First-principles data

## Cs2PdF3Br in Amm2, biaxial ε∥ = -0.75%, (001) plane
HSE06 results
a-axis lattice constant: 4.138 Å
b: 10.62 Å
c lattice constant: 8.663 Å
density: 4.439 g/cm³
mean NN distance: 2.347 Å
smallest first-neighbour distance of palladium: 1.969 Å

## Ba3CaPb2O8 in P-3m1
HSE06 results
density: 6.365 g/cm³
mean NN distance: 2.160 Å
a-axis lattice constant: 6.215 Å
c lattice constant: 7.757 Å
avg. NN distance at the Pb site (4 neighbors): 2.032 Å

## CaPtGa6 in P4/mmm, +1% biaxial strain parallel to (001), zero out-of-plane strain
OFR2 results
calculated Eg: 0.00 eV

## U3O8 in P-62m
TASK results
remark: doubtful
calculated Eg: 0.00 eV
experiment: U3O8 (Amm2): band gap 1.89 eV (film, UV-vis spectroscopy)

## Ba3GaO4F in I4/mcm
GGA-PBEsol results
hole eff. mass (directional harmonic avg.): 2.679 m_e

## α-Sr2CrO4 in I4/mmm, parallel spin alignment
GGA-PBEsol results
a-axis lattice constant: 3.751 Å
c lattice constant: 12.52 Å
density: 5.489 g/cm³
mean NN distance: 2.072 Å
experiment: Sr2CrO4 (I4/mmm): a = 3.819, c = 12.505 Å (powder XRD)

## rock-salt NpS
OFR2 results
DOS near EF (about ±0.2 eV): 1.909 states/eV per atom
Fermi velocity averaged over the Fermi surface: 1.539 10⁵ m/s
spin polarisation near the Fermi level: 63.20 %
largest on-site spin moment: 3.589 μB
experiment: ordered moment 0.9 μB (NaCl type, for Np)

## Pb7Bi2 in P-31m, biaxial ε∥ = -1.6%, (0001) plane
LDA results
volume per atom: 28.6 Å³/atom

## Ca6SnSiO2 in P4/mmm, biaxial ε∥ = -1.2%, (110) plane
SevenNet-l3i5 (machine-learned potential) results
total energy per atom referenced to zero strain: 2.193 meV atom⁻¹
average in-plane stress (tensile positive): -1.383 GPa

## Hg2Be3SSe4 in R3m
GGA-PBEsol results
enthalpy of formation: -0.48 eV atom⁻¹

## zeta′-Au5Sn, +3% [0001]/[1-100] shear strain
MS-PBEl results
remark: doubtful
total energy per atom referenced to zero strain: 1.809 meV atom⁻¹

## gamma TiAl
EAM (force field) results
volume per atom: 17.4 Å³/atom

## Nb3W2Mo3 in Immm, biaxial ε∥ = +1%, (001) plane
HSE06 results
DOS near EF (about ±0.2 eV): 0.391 states/eV per atom
total energy per atom referenced to zero strain: 3.910 meV atom⁻¹
average in-plane stress (tensile positive): 3.903 GPa

## Mn4FePtCo4 in P4mm
GGA-PBEsol results
remark: without LO-TO splitting
highest Γ-point phonon frequency: 313 cm^-1

## Cu4P2O9 in Pnma, fixed Ni4P2O9 cell
r²SCAN results
mean NN distance: 1.662 Å
avg. NN distance at the Cu site (5 neighbors): 2.048 Å

## SrMnCl4 in P2/m, spins 120° spiral
rev-vdW-DF2 results
net magnetization: 0.00 Bohr magnetons per atom